Calculated properties

1. Ga4AlN5 (I-4m2): r²SCAN+rVV10 shear modulus G 116 GPa, E-modulus 291 GPa
2. YAlI₂Br₄ (P1̄): r²SCAN+D4 shear modulus G 4 GPa, E-modulus 10 GPa
3. MnFe₂Co₃ (P4/mmm): r²SCAN shear modulus G 126 GPa, E-modulus 315 GPa
4. RbTa₂₂Nb₄S₄ (P4/mmm): r²SCAN shear modulus G 40 GPa, E-modulus 107 GPa
5. MgCd₂ZnS₄ (I4̄): r²SCAN+rVV10 shear modulus G 21 GPa, E-modulus 57 GPa
6. Ag4PbCd2SnS8 (P-4): r²SCAN+rVV10 shear modulus G 12 GPa, E-modulus 33 GPa
7. Ca3Cr2O8 (R-3c): r²SCAN shear modulus G 35 GPa, E-modulus 93 GPa
8. MoO₃·H₂O (P1̄): r²SCAN shear modulus G 14 GPa, E-modulus 37 GPa
9. Ni₇Zn₃ (Cmmm): r²SCAN shear modulus G 74 GPa, E-modulus 196 GPa
10. Co₂Zn (P2₁/m): r²SCAN shear modulus G 63 GPa, E-modulus 168 GPa
11. EuSiN₂ (P2₁/c): r²SCAN shear modulus G 38 GPa, E-modulus 101 GPa
12. Sr₅Ge₃ (I4/mcm): r²SCAN shear modulus G 23 GPa, E-modulus 55 GPa
13. Ba₄N₂I (R3̄m): r²SCAN+rVV10 shear modulus G 6 GPa, E-modulus 17 GPa
14. ZnP₂ (P2₁/c): r²SCAN shear modulus G 48 GPa, E-modulus 120 GPa; vs experiment: ZnP2 (P41212): shear modulus = 39.3 GPa (single crystal, ultrasonic velocities)
15. Be5Ge2Si3N10 (I-4): r²SCAN shear modulus G 174 GPa, E-modulus 415 GPa
16. Y₂Hf₃Te₂ (I4/mmm): r²SCAN shear modulus G 40 GPa, E-modulus 103 GPa
17. Li₃Mg₂Cr₃Si₄O₁₆ (C2/m): r²SCAN+U shear modulus G 109 GPa, E-modulus 272 GPa
18. Hg₂CdZnS₄ (P222₁): r²SCAN shear modulus G 19 GPa, E-modulus 52 GPa
19. Hf₄WC₅ (P6₃/mmc): r²SCAN shear modulus G 206 GPa, E-modulus 494 GPa
20. Lu2Ge2O7 (Pnma): r²SCAN shear modulus G 63 GPa, E-modulus 159 GPa
21. Ba₅Sc₂NbO₉Br₂ (P4mm): r²SCAN+rVV10 shear modulus G 40 GPa, E-modulus 102 GPa
22. Sc₂HfFe₅Co (P3̄m1): r²SCAN shear modulus G 79 GPa, E-modulus 198 GPa
23. SrCa₆Zn₈Os(CO₃)₁₆ (R3̄): r²SCAN shear modulus G 42 GPa, E-modulus 112 GPa
24. HfSn₄O₆ (P4̄2₁c): r²SCAN shear modulus G 15 GPa, E-modulus 39 GPa